1. Rb2SrCdCl6 in Fm-3m: PBEsol+D3(BJ) incompressibility 31 GPa
2. ZrWS4 in P2/m, #10: rVV10 incompressibility 45 GPa
3. Ta4Ni3 in P6/mmm, #191: HSE incompressibility 227 GPa
4. ordered BaAs1.25P1.75 in P1, #1: PET-MAD-S 1.6 (machine-learned potential) incompressibility 36 GPa
5. Al2ScSn in P4/mmm, #123: GGA-PBEsol incompressibility 78 GPa
6. Hg4CdSe4Te in Imm2: Stillinger-Weber (force field) incompressibility 49 GPa
7. HfRhAu2 in P4/mmm, #123: BEEF-vdW incompressibility 161 GPa
8. Cd2Ge in Fm-3m, #225: DFT-LDA incompressibility 63 GPa
9. Mg4ZrAg in P4/mmm, #123: HSE incompressibility 55 GPa
10. Sc3S4 in C2/m, #12: SevenNet-l3i5 (machine-learned potential) incompressibility 58 GPa
11. BeCdZn2Te4 in Cm, #8: PET-OMat-S (machine-learned potential) incompressibility 43 GPa
12. Cu3SbS4 in P-43m, #215: optB88-vdW incompressibility 67 GPa
13. TiSi3C4 in P3m1, #156: PET-OMAD-S (machine-learned potential) incompressibility 195 GPa
14. TaNb5N6 in P-62m, #189: PET-OMat-S (machine-learned potential) incompressibility 328 GPa
15. V2TaIr in P4_2/mmc, #131: GGA-PBEsol incompressibility 254 GPa
16. TiMo2Ni9 in Fmmm, #69: GGA-PBEsol incompressibility 244 GPa
17. CsRbNa2S2 in P4mm: GGA-PBEsol incompressibility 24 GPa
18. GeSi5 in Imm2, #44: GGA-PBEsol incompressibility 90 GPa
19. CoAuIn4 in P4/mmm, #123: PET-OMat-S (machine-learned potential) incompressibility 73 GPa
20. CaScS2 in P6_3/mmc, #194: PET-OMAD-S (machine-learned potential) incompressibility 81 GPa
21. ZnTiN2 in I-42d, #122: PET-OMAD-S (machine-learned potential) incompressibility 164 GPa
22. LaFeF6 in Fm-3m, #225: CAM-B3LYP incompressibility 82 GPa
23. TiTe2 in Fd-3m: GGA-PBEsol incompressibility 44 GPa [observed: TiTe2 (1T, CdI2-type trigonal, P-3m1): bulk modulus 28.6 GPa (powder, high-pressure synchrotron XRD)]
24. ordered Ba0.5Sr0.5ZnSn in P-3m1, #164: GGA-PBEsol incompressibility 41 GPa
25. Na2YAgI6 in R3, #146: r²SCAN incompressibility 12 GPa
26. MgLuNi2P2 in P-3m1, #164: GGA-PBEsol incompressibility 110 GPa
27. BaPb2Te3 in P-3m1, #164: GGA-PBEsol incompressibility 40 GPa
28. LaIrPt in P-6m2, #187: GAM incompressibility 99 GPa
29. KZn2Cd2As3 in R-3m, #166: GGA-PBEsol incompressibility 40 GPa
30. TaWCN in Pmm2, #25: GGA-PBEsol incompressibility 383 GPa
31. SnNiSb in F-43m, #216: MACE-MPA-0 (machine-learned potential) incompressibility 81 GPa
32. Li3InAl2Te6 in I-4, #82: PET-MAD-S 1.6 (machine-learned potential) incompressibility 27 GPa